Calculated properties

* CrSi2-type tantalum digermanide, sheared by +2.25% between the [0001] and [1-100] axes: EV93 calculated band gap 0.00 eV; vs observed: unstrained TaGe2 (C40, P6222): band gap 0 eV (a metal, no gap)
* Cd3InAlS6 (R3m): PET-OMat-S+D3(BJ) (machine-learned potential) volume 23.1 Å³ per atom
* AlTaGe (P4/nmm): HISS calculated band gap 0.00 eV
* tin(IV) oxide (SnO₂) (Pnma): GGA-PBEsol lowest optical phonon at the zone centre (negative if imaginary) 31.52 cm⁻¹, mean electronic relative permittivity 4.224, long-wavelength refractive index (mean over directions) 2.055; vs observed: SnO2 (rutile, P42/mnm): electronic permittivity 4 (directional average); SnO2 (tetragonal, P42/mnm): refractive index 1.996 (at 589 nm)
* Hg₃In₃As₂PSe₃ (Cm): N12 calculated band gap 0.00 eV
* CdRu2Al3 (P4/mmm): DFT-LDA density of states within about 0.2 eV of the Fermi level 0.266 states/eV per atom
* HfZrZnIn (I4/mmm), at 10 GPa: HSE (remark: without LO-TO splitting) highest zone-center phonon 234 cm⁻¹
* LuSb2O4Cl (P4/mmm), +1.6% biaxial strain in the (100) plane: HSE calculated smallest direct gap 2.519 eV
* B2 ruthenium monoaluminide: PBEsol+DMFT largest lasting moment of a d shell in the paramagnet 0.144 μB, largest instantaneous moment of a d shell 1.409 μB, mass enhancement of the quasiparticles 1.199
* Cu₂CdSnS₂Te₂ (C2): HSE volume 25.7 Å³ per atom
* L10 NiFe (P4/mmm), +3% uniaxial strain along [100]: DFT-LDA volume 10.5 Å³ per atom; vs observed: unstrained NiFe (P4/mmm): volume 11.49 Å³/atom (diffraction)
* Nb2B (R-3m), on the lattice of Zr2B: PET-OMAD-S (machine-learned potential) (remark: without LO-TO splitting) highest zone-center phonon 681 cm⁻¹
* YTeH (P-6m2), -3.6% uniaxial strain along [0001]: SevenNet-0+D3(BJ) (machine-learned potential) energy relative to the unstrained cell 9.629 meV/atom, uniaxial stress, positive in tension -4.517 GPa
* Ga₂AlSb₃ (P31m): r²SCAN (remark: doubtful) lattice thermal conductivity along the c axis at 300 K 35.47 W/(m K), mean lattice thermal conductivity at 300 K with a single isotope of each element 35.66 W/(m K)
* Cu₂AlBS₄ (I-4), +0.8% (001) biaxial strain: SevenNet-0 (machine-learned potential) volume 16.5 Å³ per atom
* W₂IrCo (P4/mmm): BEEF-vdW formation energy -0.07 eV per atom
* SrPdAuAg (I-4m2): GGA-PBEsol density of states within about 0.2 eV of the Fermi level 0.254 states/eV per atom, mean Fermi velocity 8.511 10⁵ m/s, shear modulus (Hill average) 22.71 GPa, Young's modulus (Hill average) 62.41 GPa, elastic constant C11 95.38 GPa, elastic constant C12 72.54 GPa
* LaLuIr₄B₄N₂ (Cmmm): HISS bulk modulus 266 GPa
* Mg₂Hf₄CN (P-3m1): HSE volume 17.8 Å³ per atom
* Sn2Si2CGe3 (Amm2), at 6 GPa: r²SCAN (remark: without LO-TO splitting) highest zone-center phonon 558 cm⁻¹
* Bi₂Sb₄O₈Te (P-1): MACE-MPA-0 (machine-learned potential) lowest optical phonon at the zone centre (negative if imaginary) 32.44 cm⁻¹
* ordered InP₀.₅Sb₀.₅ (I-42d): r²SCAN hole mass (harmonic mean over directions) 0.080 m_e
* HgBe₃S₃Te (R3m): r²SCAN calculated band gap 0.00 eV
* WSi (P4/nmm): PET-OMAD-S (machine-learned potential) volume 13.9 Å³ per atom